Calculated properties

As measured, unstrained NbSe2 (P63/mmc) has a volume of 21.44 Å³/atom (diffraction). 2H-NbSe2 ((0001) in-plane biaxial strain of -1%) was studied in GFN1-xTB (tight binding) (remark: doubtful: it relaxed to a cell whose proportions differ from the given one's by over 8%), where its V/N equals 17 Å^3/atom.
Within MS2, LiCuIn2Se4 in I-4 ((001) plane strained biaxially by -1.5%, remaining dimensions unchanged) is found to have a harmonic average of the effective mass of holes over crystal directions of 0.319 m_0.
As measured, unstrained FeCl2 (CdCl2 type, R-3m) has a = 3.58, c = 17.55 Å (X-ray powder diffraction). As measured, unstrained FeCl2 (lawrencite, R-3m) has a density of 3.212 g/cm³ (298 K, X-ray diffraction). FeCl2 in R-3m (+0.75% biaxial strain in the (0001) plane) was studied in rev-vdW-DF2, where its unit cell dimension a equals 3.497 Å, its lattice parameter c equals 17.46 Å, its crystal density equals 3.416 g/cm^3, its mean distance to the closest neighbouring atom equals 2.455 Å, its shortest Fe–neighbor distance in the first coordination shell equals 2.455 Å and its longest center-to-vertex distance in the Fe coordination polyhedron equals 2.455 Å.
Mn2AgZn in P4/mmm was studied in SevenNet-0 (machine-learned potential) (remark: doubtful: it relaxed to a cell whose proportions differ from the given one's by over 8%), where its V/N equals 15 Å^3/atom.